[MACE-MPA-0 (machine-learned potential)] cadmium indium hafnium oxide (CdIn2HfO6) (space group R3): volume = 13 Å³/atom
[LDA] SnHf2GeO8 (space group I-4m2) (remark: doubtful: it includes the strain energy of another functional's geometry): energy of formation = -2.8 eV/atom
[HISS] Al4InAs4Sb (space group I-4m2): calculated smallest direct gap = 1.978 eV
[HSE] HgMg3S2Te2 (space group P3m1): calculated smallest direct gap = 1.263 eV
[GGA-PBEsol] lithium cadmium tin sulfide (Li2CdSnS4) (space group I-42m), biaxially strained by +3% in the (001) plane, cell otherwise fixed (remark: without LO-TO splitting): top optical phonon = 339 cm-1
[HSE06+D3] Ga2TeSe (space group P-6m2), +2.4% [11-20] uniaxial strain, lateral dimensions fixed: calculated smallest direct gap = 0.764 eV, energy relative to the unstrained cell = 3.678 meV/atom, uniaxial stress, positive in tension = 1.918 GPa; vs observed: GaTe0.5Se0.5 (alloy, monoclinic, C2/m): band gap = 1.8 eV (nanostructure, photoluminescence)
[r2SCAN+SOC] Ge5SSe3Te (space group I4mm): volume = 23 Å³/atom
[GGA-PBEsol] Zn5Se3STe (space group Cm) (remark: doubtful): static permittivity = 11
[revTPSS] HfO2 (space group P42/nmc), -2.4% biaxial strain in the (100) plane: volume = 11 Å³/atom; vs observed: unstrained HfO2 (P21/c): volume = 11.53 Å³/atom (diffraction)
[HSE] Ca-Cu-Sn compound CaCu2Sn (space group R-3m), lattice fixed to that of CaPd2Sn (remark: without LO-TO splitting): top optical phonon = 214 cm-1
[r2SCAN+D3(BJ)] calcium thorium fluoride (CaThF6) (space group Fm-3m): mean electronic relative permittivity = 1.851, long-wavelength refractive index (mean over directions) = 1.360, birefringence (extraordinary less ordinary index) = 0.000
[r²SCAN] Bi2In4SbSe (space group I-42m): density = 6.092 g/cm³, mean distance to the nearest neighbour = 2.841 Å, lattice constant a = 6.680 Å, lattice constant c = 13.17 Å, mean distance from Sb to its 4 nearest neighbours = 2.881 Å, mean distance from Bi to its 4 nearest neighbours = 2.918 Å
[r²SCAN] hexagonal close-packed lutecium, (11-20) biaxial strain, ε = +3% (remark: without LO-TO splitting): top optical phonon = 114 cm-1
[GGA-PBEsol] SnGeSiO6 (space group P312), -4.5% biaxial strain in the (0001) plane: volume = 9 Å³/atom
[LDA] rock-salt aluminium phosphide (space group Fm-3m): density of states within about 0.2 eV of the Fermi level = 0.330 states/eV per atom, mean Fermi velocity = 6.705 10⁵ m/s, energy relative to the zinc blende structure = 218.9 meV/atom
[r²SCAN] molybdenum ruthenium iridium oxide (MoRuIrO6) (space group P3m1), (0001) biaxial strain, ε = -1%: density of states within about 0.2 eV of the Fermi level = 0.277 states/eV per atom, spin polarisation near the Fermi level = 8.32 %, largest spin moment on one atom = 1.371 μB, energy relative to the unstrained cell = 3.454 meV/atom, mean in-plane stress, positive in tension = -5.567 GPa
[PET-OMAD-S (machine-learned potential)] silicon dioxide (space group P6322): volume = 16 Å³/atom; vs observed: SiO2 (P3221): volume = 12.57 Å³/atom (diffraction)
[HSE] Sr2OI2 (space group Ibam), (100) biaxial strain, ε = -1%: calculated smallest direct gap = 4.458 eV
[MS2] W-Zn-Al compound WZnAl2 (space group I-4m2), under an applied pressure of 5 GPa: calculated band gap = 0.0 eV
[AM05] CdZnS2 (space group R3m), -1.6% uniaxial strain along [0001]: volume = 22 Å³/atom
[r2SCAN+SOC] Ti-Pd-Co-Ga compound TiPdCoGa (space group F-43m): calculated band gap = 0.0 eV
[GGA-PBEsol] TaRhSn (space group F-43m), +1.5% biaxial strain in the (001) plane: energy relative to the unstrained cell = 6.979 meV/atom, mean in-plane stress, positive in tension = 3.972 GPa
[PET-OMat-S (machine-learned potential)] BiZnS2I (space group C2/m): energy of formation = -0.5 eV/atom
[optB88-vdW] Zr-V-Mo compound ZrV2Mo3 (space group P2/m): density of states within about 0.4 eV of the Fermi level = 1.021 states/eV per atom
[PET-OMat-S (machine-learned potential)] Ti-Nb-W-Al compound Ti4NbWAl6 (space group C2/m) (remark: without LO-TO splitting): top optical phonon = 329 cm-1
[PET-MAD-S 1.6 (machine-learned potential)] PbSeS (space group Ima2): volume = 26 Å³/atom
[HSE] GaAl3BAs5 (space group R3m): volume = 21 Å³/atom
[GGA-PBEsol] Mg-Sc-Pt compound Mg2ScPt3 (space group P4/mmm) (remark: without LO-TO splitting): top optical phonon = 350 cm-1
[r2SCAN+D3(BJ)] magnesium calcium oxide (MgCaO2) (space group R-3m), (0001) biaxial strain, ε = -2.4%: static permittivity = 11
[LDA] gallium tin lead selenide (Ga2SnPbSe2) (space group Cm), lattice fixed to that of Ga2SnGeSe2: density of states within about 0.2 eV of the Fermi level = 0.368 states/eV per atom
[MACE-MPA-0 (machine-learned potential)] hafnium titanium silicide (HfTiSi) (space group P4/nmm): bulk modulus = 157 GPa
[HSE] NiAs-type titanium(II) selenide: mean Fermi velocity = 3.000 10⁵ m/s